crystal & space group & case & functional & remark & result & observed \\
\hline
BiSbTe3 & R3m & at 8 GPa & LDA & doubtful: it relaxed to a cell whose proportions differ from the given one's by over 8% & cell volume per atom 27.9 Å3/atom & - \\
LaNbO4 & P-4m2, no. 115 & - & GGA-PBEsol & - & computed lowest direct bandgap 2.056 eV & LaNbO4 (C2/c): optical gap 4.35 eV (from a fit that allows for excitons, at an unstated temperature, by diffuse reflectance, on a powder) \\
CdPO3 & R3 & +1.2% uniaxial strain along [0001] & LDA & - & electron band mass 1.52 m_0 & - \\
MgAu2P & Cmcm, no. 63 & - & GGA-PBEsol & - & D_calc 10.41 g/cc; ⟨d_NN⟩ 2.587 Å; cell length a 5.496 Å; lattice parameter b 7.441 Å; unit cell dimension c 7.008 Å; average nearest-neighbor distance at the 11-coordinate Au site 2.947 Å & - \\
ordered Si0.5Ge0.5 & P3m1, no. 156 & uniaxially strained by -1% along [1-100] & Tersoff (force field) & without LO-TO splitting & ω_max(Γ) 504 1/cm & Si0.5Ge0.5 (diamond-type random alloy, Fd-3m): highest zone-centre phonon 490 cm⁻¹ (film, 300 K, Raman scattering) \\
Al2Cu & P4/mmm, no. 123 & - & EAM (force field) & - & cell volume per atom 17.3 Å3/atom & Al2Cu (I4/mcm): volume 14.96 Å³/atom (diffraction) \\
alpha-Fe & - & - & LDA & - & bulk modulus B_0 254 GPa & bulk modulus 172 GPa (α, 293 K) \\
Ge4SSe2Te & Pm, no. 6 & - & LDA & doubtful: it includes the strain energy of another functional's geometry & E_f -0.18 eV atom⁻¹ & - \\